DFT results

compound & symmetry & system & method & atomic volume [Å3/atom] & measured \\
\hline
GeSnSTe & P4/mmm & at 8 GPa & r2SCAN & 23 & - \\
MoLa2N2O2 & #187 & - & PET-OMat-S (machine-learned potential) & 16 & - \\
Rh2LiSi2 & #127 & - & r2SCAN & 13 & - \\
AgPd2V2Sb4 & #139 & - & PBE & 22 & - \\
ZnLiPSe4 & #82 & - & PBEsol & 24 & - \\
γ-platinum dibismuthide & - & -4.5% biaxial strain in the (0001) plane & LDA & 24 & unstrained PtBi2 (Pa-3): volume 25.09 Å³/atom (diffraction) \\
Cs3Fe2F9 & P63/mmc & - & PBE+U & 20 & volume 18.45 Å³/atom (diffraction) \\
Zr4Hf3C2N5 & #107 & +1.6% biaxial strain in the (001) plane & PBEsol & 12 & - \\
Mo2WTa3 & #38 & - & PET-OMat-S (machine-learned potential) & 17 & - \\
NbWSi2 & #166 & - & PBEsol & 16 & - \\
TaTiSi4 & #22 & - & SevenNet-l3i5 (machine-learned potential) & 15 & - \\
InRu2Ti & #123 & - & PET-MAD-S 1.6 (machine-learned potential) & 16 & - \\
Ru3NbZr2Si3 & #38 & - & PET-OMat-S (machine-learned potential) & 16 & - \\
antifluorite lithium sulphide & - & - & LDA & 15 & volume 15.62 Å³/atom (diffraction) \\
Ga3P2As & #156 & at 2 GPa & PET-MAD-S 1.6 (machine-learned potential) & 21 & - \\
In2Sc2YN5 & #44 & +0.5% uniaxial strain along [100] & SevenNet-l3i5 (machine-learned potential) & 13 & - \\